{"compound": "Mg6Hg2Ti4O7(0001) surface", "space_group": "P-3m1, trigonal", "method": "r2SCAN", "WF [eV]": 4.48}
{"compound": "Y2ZnAl3", "space_group": "Fmmm, orthorhombic", "method": "r2SCAN", "shear modulus μ [GPa]": 62, "tensile modulus [GPa]": 146}
{"compound": "SrCa2CdO4(01-18) surface", "space_group": "R-3m, rhombohedral", "method": "r2SCAN", "valence band maximum below the vacuum level [eV]": 4.23}
{"compound": "W24AsN47", "space_group": "P1, triclinic", "method": "r2SCANh", "theoretical band-gap energy (incl. SOC) [eV]": 0.91, "density [g/cc]": 5.82, "energy relative to competing phases [meV per atom]": 221}
{"compound": "NaInGeSe4", "space_group": "I-4", "method": "r2SCAN+rVV10", "theoretical band gap [eV]": 2.21}
{"compound": "Sr8Zn4Ta3SbO20F4(011) surface", "space_group": "P-1, triclinic", "method": "r2SCAN+rVV10", "surface energy per unit area [J/m^2]": 1.24}
{"compound": "Lu4Te5", "space_group": "I4/m, tetragonal", "system": "face: (0 0 1)", "method": "r2SCAN", "A({001})/A_total from the Wulff construction [%]": 38}
{"compound": "Co2BeAl(311) surface", "space_group": "Fm-3m, cubic", "system": "spin polarisation off", "method": "r2SCAN", "WF [eV]": 4.32}
{"compound": "Hf3ZrO8", "space_group": "P-1, triclinic", "system": "V_O", "method": "the study of a defect (r2SCAN, against HSE06's band edges)", "defect formation energy (DFE) with EF at the center of the band gap, under defect-favoring growth conditions [eV]": -0.69}
{"compound": "MgBeS2", "space_group": "I-42d, tetragonal", "method": "DD-r2SCANH", "DD-r2SCANH minimum direct gap minus fundamental gap [eV]": 0.00}
{"compound": "Si16O31", "space_group": "P312", "method": "r2SCAN+rVV10", "cell volume per atom [Å³/atom]": 15.4}
{"compound": "CuHgZn2InS5", "space_group": "P1", "method": "r2SCAN", "density [g/cc]": 5.21, "energy relative to competing phases [meV per atom]": 16, "cohesive energy (E_coh) [eV/atom]": 3.11}
{"compound": "La3InB(110) surface", "space_group": "Pm-3m, cubic", "method": "r2SCAN", "WF [eV]": 2.26}
{"compound": "anti-CdCl2-type Y2C(10-14) surface", "expt.": "Y2C (R-3m): work function 2.9 eV (polycrystal, photoelectron spectroscopy)", "method": "r2SCAN+rVV10", "WF [eV]": 2.84}
{"compound": "Ba4Au2Br", "space_group": "R-3m", "method": "r2SCAN+rVV10", "K0 [GPa]": 17}
{"compound": "R-Nb2O5", "space_group": "C2/m, monoclinic", "expt.": "Nb2O5 (phase not stated): formation enthalpy -1900.8 kJ/mol (298 K)", "method": "rev-vdW-DF2", "ΔHf [eV/atom]": -2.79}
{"compound": "CaAgAsO4", "space_group": "Cmcm", "method": "r2SCAN", "cell volume per atom [Å³/atom]": 13.9}
{"compound": "Hf2TiCo2Hg2", "space_group": "I4/mmm, tetragonal", "method": "r2SCAN", "total magnetic moment per atom [μB per atom]": 0.29}
{"compound": "Dy3CdO2(BH4)2Br4F", "space_group": "Pm, monoclinic", "method": "r2SCAN+rVV10", "ΔHf [eV/atom]": -1.52}
{"compound": "Ba2CO4", "space_group": "Pnma", "method": "r2SCAN", "high-frequency dielectric constant ε∞ (r2SCAN)": 3.56}
{"compound": "Sc4C2SBr", "space_group": "R-3m", "method": "r2SCAN", "total magnetic moment per atom [μB per atom]": 0.00}
{"compound": "Sr3Ag9S8", "space_group": "Pc, monoclinic", "method": "r2SCAN", "density [g/cc]": 5.55, "energy relative to competing phases [meV per atom]": 45, "cohesive energy (E_coh) [eV/atom]": 3.52, "D(EF) [per eV per atom]": 0.55}
{"compound": "Na4Hf3Ti9N16", "space_group": "Pm", "method": "r2SCAN", "cell volume per atom [Å³/atom]": 10.9}
{"compound": "Cu2HgSnTe3Se", "space_group": "Cm, monoclinic", "method": "r2SCAN+rVV10", "cell volume per atom [Å³/atom]": 28.3}
{"compound": "GdMgAlO4", "space_group": "Pnma, orthorhombic", "method": "HSE06", "theoretical direct gap Eg^dir [eV]": 5.10}
{"compound": "AgNb2Se4", "space_group": "R-3m", "system": "(0001) surface", "method": "r2SCAN+rVV10", "surface energy per unit area [J/m^2]": 0.20}
{"compound": "MgTiMoO6", "space_group": "P312, trigonal", "method": "r2SCAN", "density [g/cc]": 4.47, "cohesive energy (E_coh) [eV/atom]": 5.90}
{"compound": "BaSn2Bi(10-11) surface", "space_group": "R-3m, rhombohedral", "method": "r2SCAN+rVV10", "WF [eV]": 2.92}
{"compound": "CaSnTe2", "space_group": "P-3m1, trigonal", "method": "HSE06+D3", "theoretical direct gap Eg^dir [eV]": 1.37, "theoretical band-gap energy (incl. SOC) [eV]": 1.20, "density [g/cc]": 5.54, "energy relative to competing phases [meV per atom]": 70}
{"compound": "Zr5Bi3S", "space_group": "P63/mcm, hexagonal", "method": "r2SCAN+rVV10", "density [g/cc]": 9.40, "energy relative to competing phases [meV per atom]": 3, "cohesive energy (E_coh) [eV/atom]": 5.32, "D(EF) [per eV per atom]": 0.46}
{"compound": "LiCo2Ni2", "space_group": "P-3m1, trigonal", "method": "r2SCAN", "ΔHf [eV/atom]": 0.05}
{"compound": "Y2NbVO8", "space_group": "I-4, tetragonal", "method": "G0W0@r2SCAN", "lowest direct r2SCAN+G0W0 bandgap [eV]": 5.02, "Eg,dir − Eg (G0W0 on r2SCAN) [eV]": 0.00}